DFT results

At the PBEsol level, Pt2P3N (P21) (-4.5% strain applied along the [010] axis) shows an energy relative to the unstrained cell of 35.08 meV/atom and a uniaxial stress, positive in tension of -18.36 GPa.
At the r2SCAN level, GaMn2V (P4/mmm) (remark: doubtful) shows a lattice constant a of 4.236 Å, a lattice constant c of 3.088 Å, a density of 6.909 g/cm³, a mean distance to the nearest neighbour of 2.621 Å and a mean distance from V to its 14 nearest neighbours of 2.795 Å.
At the LDA+U level, perovskite FeSrO3 (+4.5% strain applied along the [001] axis) shows a density of states within about 0.2 eV of the Fermi level of 0.268 states/eV per atom, a spin polarisation near the Fermi level of 15.08 %, a largest spin moment on one atom of 3.819 μB, an energy relative to the unstrained cell of 13.85 meV/atom and a uniaxial stress, positive in tension of 8.965 GPa. In experiments on unstrained FeSrO3 (cubic perovskite, Pm-3m), the ordered moment is 2.96 μB (single crystal, for Fe, 2 K, single-crystal neutron diffraction).
According to BEEF-vdW, stannite-type SnZnAg2S4 (+1% (001) biaxial strain) has a lowest optical phonon at the zone centre (negative if imaginary) of 43.21 cm⁻¹.
At the PBEsol+DMFT level, K2ScRuO6 (Amm2) shows a calculated band gap of 0.00 eV.
According to LDA, 15R-ZnS (R3m) has a volume of 18.7 Å³/atom. In experiments on ZnS (R3m), the volume is 19.85 Å³/atom (15-layer polytype, diffraction).
At the r2SCAN level, FePt3B2 (Fmm2) shows a volume of 11.7 Å³/atom.
At the r2SCAN level, Ca4GeAs (P4/mmm) shows a density of 2.899 g/cm³, a mean distance to the nearest neighbour of 3.053 Å, a lattice constant a of 5.002 Å, a lattice constant c of 7.048 Å and a mean distance from the Ge site to its 8 nearest neighbours of 3.050 Å.
According to HSE06, GeSi3 (Cm) has a calculated band gap of 1.08 eV.
At the HISS level, LiFeI4 (I-4) (remark: not the ground state) shows a lowest optical phonon at the zone centre (negative if imaginary) of 24.99 cm⁻¹.
According to r²SCAN+D3(BJ), RhBiI6 (C2) (uniaxial [100] strain of -2.25%, laterally clamped) has a lowest optical phonon at the zone centre (negative if imaginary) of 20.87 cm⁻¹.
At the LDA level, GaMg3N (Pm-3m) shows a bulk modulus of 80 GPa.
According to PBEsol+DMFT, HfMo2Si2C5 (R3m) has a largest lasting moment of a d shell in the paramagnet of 0.228 μB, a largest instantaneous moment of a d shell of 1.767 μB and a mass enhancement of the quasiparticles of 1.173.
At the r²SCAN0 level, Cd4ZnSeTe4 (I-4m2) (-1.5% biaxial strain in the (001) plane) shows a calculated smallest direct gap of 2.359 eV.
At the HSE06 level, LaAuZn2Sn (Imm2) shows a calculated band gap of 0.00 eV.
According to SevenNet-l3i5 (machine-learned potential), GaGeIO6 (P312) (remark: without LO-TO splitting) has a highest zone-center phonon of 616 cm-1.
According to PBEsol, ZrLaMg6 (P4/mmm) (remark: without LO-TO splitting) has a highest zone-center phonon of 264 cm-1.
At the PBEsol level, ZnZrF6 (R-3) (-1.6% uniaxial strain along [0001]) shows a volume of 16.2 Å³/atom.
According to HSE06, Au2ZrHf (Pmmm) has a formation energy of -0.42 eV/atom.
According to PBEsol, AuRaTeF (P4/nmm) (remark: doubtful: the gap is so narrow that the bands may be inverted) has an electron effective mass of 0.31 m_e.
According to PET-MAD-S 1.6 (machine-learned potential), BiCuNa2 (Cmcm) has a lowest optical phonon at the zone centre (negative if imaginary) of 38.00 cm⁻¹.
At the MN15-L level, HgSiSbH (P3m1) shows an electron effective mass of 0.31 m_e.
At the PET-OMAD-S+D3(BJ) (machine-learned potential) level, CuF3 (R-3c) (-1.2% (10-10) biaxial strain) (remark: without LO-TO splitting) shows a highest zone-center phonon of 576 cm-1.
According to r2SCAN, AlCsS2 (C2/c) (uniaxial [010] strain of +2.4%, laterally clamped) has a lowest optical phonon at the zone centre (negative if imaginary) of 36.72 cm⁻¹, a mean electronic relative permittivity of 3.196 and a long-wavelength refractive index (mean over directions) of 1.788.
According to LDA+U, LaNiO2 (P4/mmm) (-0.8% biaxial strain in the (001) plane) has a density of states within about 0.2 eV of the Fermi level of 0.119 states/eV per atom, a spin polarisation near the Fermi level of 38.23 % and a largest spin moment on one atom of 0.856 μB.
According to r2SCAN, Ba10CaLa (I4/mmm) (+2% biaxial strain in the (100) plane) has a volume of 61.7 Å³/atom.
At the HSE03 level, AlCdIr2 (P4/mmm) (cell parameters taken from Ir2ZnAl) (remark: doubtful) shows a mean Fermi velocity of 10.38 10⁵ m/s.
According to PBEsol, ReCrB2 (Amm2) has a lowest optical phonon at the zone centre (negative if imaginary) of 194.9 cm⁻¹.
According to PBEsol, Al6GaP4As3 (R3m) has a hole mass (harmonic mean over directions) of 0.327 m_e, a shear modulus (Hill average) of 43.66 GPa, a Young's modulus (Hill average) of 110.8 GPa, an elastic constant C11 of 146.5 GPa and an elastic constant C12 of 50.81 GPa.
According to r2SCAN, AlCs2H5 (P4/mmm) has a volume of 19.9 Å³/atom.
At the r2SCAN level, Al3In4P2Sb5 (R3m) (cell parameters taken from In4Al3As2Sb5) (remark: without LO-TO splitting) shows a highest zone-center phonon of 406 cm-1.
According to GLLB-SC, GaB3N4 (P-43m) has an electron effective mass of 0.50 m_e.